1. RuO2 in P42/mnm, +1% biaxial strain in the (001) plane: DFT-r2SCAN volume 10.5 Å³/atom [experimental value: unstrained RuO2 (P42/mnm): volume = 10.46 Å³/atom (diffraction)]